Computed values

Crystal & Symmetry & Case & Functional & Remark & Result & lab value \\
\hline
HfZrO4 & Pc & +0.8% uniaxial strain along [010] & HSE06@PBE & - & computed band gap Eg 6.0 eV & - \\
CsNaCl2 & Cmcm & - & PET-MAD-S 1.6 (machine-learned potential) & - & B0 20 GPa & - \\
Ge₂Y₂Te₅ & #164 & biaxially strained by +1.5% in the (0001) plane & rev-vdW-DF2 & - & relative change in the (0001) interplanar spacing -1.002 % & - \\
SnTiBa₂O₆ & #38 & ε_[001] = +2%, uniaxial & SevenNet-l3i5+D3(BJ) (machine-learned potential) & - & strain energy 3.103 meV per atom; axial stress under uniaxial loading (tensile positive) 3.523 GPa & - \\
VTaN₂ & #174 & external pressure of 1.5 GPa & LDA & - & cell volume per atom 10 Å³ per atom & - \\
Hf4NiAs & P4/mcc & - & PBE & - & ΔEf -0.6 eV/atom & - \\
NbPb₂ScO₆ & #25 & ε_[010] = -1.6%, uniaxial & MACE-MPA-0 (machine-learned potential) & - & cell volume per atom 14 Å³ per atom & - \\
PdPtSi & #6 & biaxially strained by +2.25% in the (001) plane & PBEsol & - & electronic DOS in a window of about ±0.2 eV centered on the Fermi energy 0.213 states/eV per atom; strain energy 8.603 meV per atom; avg. in-plane stress (+ = tension) 3.802 GPa & - \\
W3MoS8 & Imm2 & -3% uniaxial strain along [100] & optB88-vdW & - & computed Eg (direct) 1.539 eV & Mo0.25W0.75S2 (alloy, P63/mmc): band gap = 2.27 eV (1 layer, 300 K, scanning tunnelling spectroscopy) \\
AlInO₃ & #155 & biaxially strained by +1% in the (0001) plane & PBEsol & doubtful & hole effective mass mh* harmonically averaged over directions 1.785 m_0 & - \\
CrLi₂Cs₂O₄ & #2 & - & PBE+U & - & unit-cell edge length a 5.770 Å; unit-cell edge length b 5.891 Å; cell length c 9.622 Å & - \\
15R-zinc(II) sulfide & #160 & - & PBE & - & ΔEf -0.8 eV/atom & ZnS (F-43m): formation enthalpy = -205.98 kJ/mol (298 K, more stable of two crystalline forms) \\
ZnMg₃O₄ & #221 & biaxially strained by -1.6% in the (001) plane & PBE & - & cell volume per atom 10 Å³ per atom & - \\
ReZrS₄ & #187 & - & LDA (VWN) & - & electronic DOS in a window of about ±0.2 eV centered on the Fermi energy 0.595 states/eV per atom & - \\
PtGa₂ & #123 & - & rSCAN & - & electronic DOS in a window of about ±0.2 eV centered on the Fermi energy 0.440 states/eV per atom; average Fermi velocity 8.064 10⁵ m/s & - \\
In₄PAs₃ & #25 & - & vdW-DF-cx & - & cell volume per atom 28 Å³ per atom & - \\
elemental ruthenium & - & - & PBEsol & - & unit-cell edge length a 2.692 Å; cell length c 4.243 Å; ρ_calc 12.61 g/cm³; average nearest-neighbor distance 2.630 Å & a = 2.706, c = 4.282 Å (close-packed hexagonal), density = 12.37 g/cm³ (hcp) \\
Ni₄GeSi₃ & #146 & biaxially strained by -1.2% in the (0001) plane & TPSS & - & electronic DOS in a window of about ±0.2 eV centered on the Fermi energy 0.352 states/eV per atom & - \\
Cd2SSe & R3m & - & Stillinger-Weber (force field) & - & elastic stiffness c44 33.44 GPa; Poisson's ratio νH in the Hill approximation 0.240; longitudinal acoustic velocity (polycrystalline average) 4.447 km s⁻¹; S-wave velocity of the polycrystalline material 2.600 km s⁻¹; Debye temperature (elastic) 288.9 K & - \\
ScAlO3 & R32 & +1.5% biaxial strain in the (11-20) plane & rigid-ion Morse (force field) & - & strain energy 5.307 meV per atom; avg. in-plane stress (+ = tension) 5.495 GPa & - \\
In2SeS & - & sheet & HSEsol & - & computed band gap Eg 2.3 eV & - \\
RuTa₂N₃ & #174 & constrained to the Ta₂NbN₃ lattice & PBEsol & - & electronic DOS in a window of about ±0.2 eV centered on the Fermi energy 0.676 states/eV per atom & - \\
cubic zirconium oxide & - & external pressure of 4 GPa & rigid-ion Morse (force field) & - & cell volume per atom 11 Å³ per atom & ZrO2 (Fm-3m) at ambient pressure: volume = 11.34 Å³/atom (diffraction) \\
Se & Pm-3m & - & PBE+D3(BJ) & - & cell volume per atom 22 Å³ per atom & Se (P21/c): volume = 29.25 Å³/atom (150 K, diffraction) \\